As measured, InNbO4 (P2/c) has a volume of 11.96 Å³/atom (diffraction). We ran PET-MAD-S 1.6 (machine-learned potential) on InNbO₄ (C2/m, #12) and found that its cell volume per atom is 14 A^3/atom.

In the lab, MgTe (P63mc) shows a volume of 32.42 Å³/atom (diffraction). We ran PET-OMAD-S (machine-learned potential) on MgTe (R3m, #160) and found that its cell volume per atom is 33 A^3/atom.

As measured, BI3 (P63/m) has a volume of 38.96 Å³/atom (diffraction). When BI₃ (P6₃/m, #176) is calculated with r²SCAN+D4, the cell volume per atom is 40 A^3/atom.

We ran r2SCAN meta-GGA on Pt4Al3Ge (Pm) and found that its cell volume per atom is 16 A^3/atom.

We ran AM05 on MgHg₅Se₄Te₂ (P31m, #157) and found that its cell volume per atom is 30 A^3/atom.

We ran HSE06+D3(BJ) on Cu₂VTe₃S (Cm, #8) and found that its cell volume per atom is 24 A^3/atom.

In the lab, La2ZnTiO6 (P21/c) shows a volume of 12.33 Å³/atom (diffraction). We ran SevenNet-0 (machine-learned potential) on La2ZnTiO6 (R-3) and found that its cell volume per atom is 13 A^3/atom.

We ran DFT (PBEsol) on ScInN₂ (Pmn2₁, #31) and found that its cell volume per atom is 15 A^3/atom.

We ran PET-OMat-S (machine-learned potential) on InAl₃BAs₅ (R3m, #160) and found that its cell volume per atom is 23 A^3/atom.

When Ga₂AlNAs₂ (Cm, #8) is calculated with HSEsol, the cell volume per atom is 18 A^3/atom.

In experiments on BaTe (Fm-3m) at ambient pressure, the volume is 42.62 Å³/atom (diffraction). We ran WC on BaTe (Pm-3m) (at 6 GPa) and found that its cell volume per atom is 32 A^3/atom.

We ran r²SCAN+SOC on ZrPd (P4/nmm) and found that its cell volume per atom is 19 A^3/atom.